DFT results

We ran DFT-LDA on orthorhombic Ge3Si2C (Imm2) and found that its lattice constant a is 3.647 Å, its lattice constant b is 10.91 Å and its lattice constant c is 5.159 Å. We ran LDA+U on the (11-20) surface of CuCrS2 (R3m) (5.3 Å film) and found that its magnetic moment is 0.75 μB per atom. We ran optB86b-vdW on Sb substituting for Te in Mo2SSe2Te (P3m1) (1 in 4) (remark: doubtful: it includes the strain energy of another functional's geometry) and found that its substitution energy is 0.85 eV. We ran DFT (PBE) on a neutral As vacancy defect (site 2 of 4) in rhombohedral ordered Ga0.2Al0.8P0.2As0.8 (R3m) (40 atoms per supercell) and found that its mean outward shift of the defect site's first shell of neighbours is -0.177 Å and its largest shift of a host atom is 0.505 Å. When the (110) surface of Sr2InPO6 (Fm-3m) (8.2 Å film) is calculated with HSE06@PBE, the calculated band gap is 1.73 eV. We ran DFT (PBE) on SnSi4C5 (I-4) and found that its calculated widest gap near the Fermi level is 1.628 eV and its calculated gap between filled and empty levels is 1.628 eV. When a (11-20)-oriented surface of trigonal Cd2AsCl (P3m1) (film 4.5 angstroms in thickness) is calculated with RPBE, the calculated smallest direct gap is 2.169 eV. When PtSi (Pnma) is measured, the volume is 14.95 Å³/atom (diffraction). When orthorhombic PtSi is calculated with DFT (PBEsol), the volume is 15.0 Å³ per atom. When the (11-20) surface of Al3P2As (P3m1) (5.9 Å film) is calculated with HSE06 hybrid DFT, the ionization energy is 5.96 eV. When Ru substituting for Fe (next to 4 Fe and 8 Pt) in Fe5Pt2Ni3 (P4/mmm) (20% Ru) is calculated with r2SCAN+rVV10, the density of states within about 0.4 eV of the Fermi level is 0.785 states/eV per atom, the spin polarisation near the Fermi level is -36.27 %, the net spin moment of the cell is 14.81 μB and the largest spin moment on one atom is 3.049 μB. When the (100) surface of alpha-PbO2 (Pbcn) (7.6 Å film) is calculated with DFT (PBEsol), the surface energy is 1.16 J/m². We ran r2SCAN meta-GGA on Nb on the Sn site (site 1 of 2) in a sheet of TaSn3Se8 (1 in every 6 substituted) and found that its substitution energy is -1.60 eV. When hexagonal BN (P-6m2) is calculated with r2SCAN meta-GGA, the electron effective mass is 0.79 electron masses. We ran DFT (PBEsol) on Bi on the Ta site in a sheet of TaS2 (in-plane εxx = εyy = +4%, 1/12 substitution) and found that its work function is 5.98 eV. When Cl on the O site in calcite-type CrBO3 (x_Cl = 16.7%) is calculated with LDA+U, the net spin moment of the cell is 7 μB and the largest spin moment on one atom is 2.857 μB. We ran DFT (PBEsol) on the (111) surface of L12 AuCu3 (Pm-3m) (4.3 Å film) (remark: doubtful: the k-mesh, or the interpolation on it, may be too coarse) and found that its density of states within about 0.2 eV of the Fermi level is 0.308 states/eV per atom.